With LAK, we obtain for Mg2LaCu in F-43m an electronic DOS in a window of about ±0.2 eV centered on the Fermi energy of 0.524 states/eV per atom and an average Fermi velocity of 3.504 10⁵ m/s.
With PBEsol, we obtain for Ta2TiW3 in Cmmm (remark: without LO-TO splitting) a highest phonon wavenumber at q = 0 (without LO–TO splitting) of 237 cm⁻¹.
With r2SCAN+SOC, we obtain for Ga3SbN3As in P3m1 an electronic DOS in a window of about ±0.2 eV centered on the Fermi energy of 0.113 states/eV per atom.
With HISS, we obtain for HgSn4SeTe4 in I4mm a V/N of 30.5 A^3/atom.
Calculations on Zr4Te3Se5 in Cm with HSE06+D3(BJ) (remark: doubtful: it includes the strain energy of another functional's geometry) yield a formation energy per atom of -1.33 eV atom⁻¹.
Calculations on Ba2TiPbO6 in Amm2 with PBEsol (remark: doubtful: two programs disagree under PBEsol) yield a conduction-band effective mass of 0.56 m0.
With PET-MAD-S 1.6 (machine-learned potential), we obtain for potassium azide (KN3) in P4/mmm an elastic stiffness c11 of 38.06 GPa, an elastic stiffness c12 of 7.07 GPa, an elastic stiffness c13 of 11.96 GPa, an elastic stiffness c33 of 93.81 GPa and an elastic stiffness c44 of 0.16 GPa.
With LDA, we obtain for SnSi5 in P3m1 a B_0 of 83 GPa.
Calculations on CuGaI4 in I-4 (at a pressure of 1 GPa) with r2SCAN+SOC yield a V/N of 34.9 A^3/atom. When CuGaI4 (I-4) at ambient pressure is measured, the volume is 35.91 Å³/atom (diffraction).
With BEEF-vdW, we obtain for Nb4Mn in I4/m a computed bandgap of 0.00 eV.
With HISS, we obtain for Mg5Au3 in Cmmm a computed bandgap of 0.00 eV.
Calculations on YSc2AlN4 in R-3m (at a pressure of 9 GPa) with HSE06 yield a lattice parameter a of 3.137 Å, a lattice parameter c of 30.61 Å, a volumetric mass density of 4.999 g cm⁻³, an avg. NN distance r_NN of 2.192 Å, a minimum first-shell distance around Al of 2.120 Å and a distance from Al to its farthest first-shell neighbor of 2.120 Å.
With LDA, we obtain for W3Ta8Mo in Immm an electronic DOS in a window of about ±0.4 eV centered on the Fermi energy of 0.962 states/eV per atom.
Calculations on HfSnSe2Te2 in P-3m1 (-2.4% strain applied along the [0001] axis) with rev-vdW-DF2 yield an electronic DOS in a window of about ±0.2 eV centered on the Fermi energy of 0.182 states/eV per atom, an E_strained − E_unstrained of 1.855 meV atom⁻¹ and a uniaxial tensile stress (negative in compression) of -0.773 GPa.
With HSE06+D3(BJ), we obtain for ZrSnS2Se2 in Cm a computed minimum vertical band gap of 0.907 eV.
With PET-OMAD-S (machine-learned potential), we obtain for V6TaMo in P4/mmm a formation energy per atom of -0.02 eV atom⁻¹.